Calculated properties

Within B3LYP, TiNiSb (F-43m) is found to have a theoretical band gap of 0.00 eV.
Tl3AsS4 fangite (based on the r²SCAN-rVV10 crystal structure) was studied in G0W0 from r2SCAN, plus r2SCAN's shift by spin-orbit coupling, where its theoretical band gap equals 2.51 eV. When Tl3AsS4 (Pnma) is measured, the band gap is 1.8 eV.
Within r2SCAN0, Tl2S (R3) (on the r2SCAN+rVV10 structure) is found to have a theoretical band gap of 2.13 eV. Measurements on Tl2S (R3) find a band gap of 1.12 eV (anti-CdI2-type superstructure, optical absorption).
Within DFT (r2SCAN), Ba2B10O17 (P-1) is found to have a theoretical band gap of 6.44 eV.
Within r2SCAN0, brucite Mg(OH)2 (P-3m1) is found to have a theoretical band gap of 7.62 eV.
Within B3LYP, KAsSe2 (Cc) (based on the r²SCAN-rVV10 crystal structure) is found to have a theoretical band gap of 2.67 eV.
YbFe2O4 (R-3m) was studied in DFT-PBEsol, where its theoretical band gap equals 0.00 eV. Experiment gives YbFe2O4 (R-3m) an optical gap of 0.1 eV (approximate, linear extrapolation of absorption edge, epitaxial film on YSZ, optical absorption).
Within r2SCAN+D3, 6H-perovskite Ba3ZnSb2O9 is found to have a theoretical band gap of 3.18 eV.